Formula	Space group	System	measured	Method	Remark	net magnetization [Bohr magnetons per atom]
VSnS2Se2	P-3m1, trigonal	-	-	rVV10	-	0.17
Lu2Mn2O7	Fd-3m	at 4 GPa	Lu2Mn2O7 (Fd-3m) at ambient pressure: saturation moment per atom = 0.4727 μB (powder, 5 K, magnetization versus field)	HSE06	-	0.55
tin manganese chromium oxide SnMnCrO6	P312, trigonal	-	-	PBEsol	-	0.56
Mg4NiO5	C2/m	spins parallel	-	PBEsol	-	0.20
hafnium zirconium vanadium sulfide HfZrVS6	R3, rhombohedral	-	-	HSE06+D3(BJ)	-	0.12
ZnCuS2O8	C2/m, monoclinic	+0.75% biaxial strain parallel to (001)	-	HSE06	-	0.08
intermetallic Mn2Fe2Pd3	Imm2, orthorhombic	shear strain of +4.5% between the [100] and [010] directions	-	PBEsol	doubtful	0.13
intermetallic VRhCoPd	Pmmm, orthorhombic	-	-	LDA	-	0.14
Co2AlIn	P-3m1	-	-	PBEsol	-	0.08
titanium manganese selenide TiMn2Se6	P-3m1, trigonal	at 1 gigapascals	-	r²SCAN+rVV10	-	0.67
NpCu4Al8	I4/mmm	+4.5% biaxial strain in the (001) plane	-	PBEsol+SOC	doubtful	0.00
intermetallic Mn4FePtCo4	P4mm, tetragonal	-	-	PBEsol	doubtful: a reported test of magnetic order or of stability may not show what is said of it	1.86
Hf3NbCu4	P4/mmm	-	-	LDA	doubtful	0.00
Fe3Si	Fm-3m	-	saturation moment per atom = 1.2 μB (saturation magnetization)	PBEsol	-	1.18
intermetallic CrFe5Zn2	I4/mmm, tetragonal	-	-	PBEsol+SOC	doubtful	0.64
Ti2CrRu	Fm-3m	-	-	rSCAN	-	0.43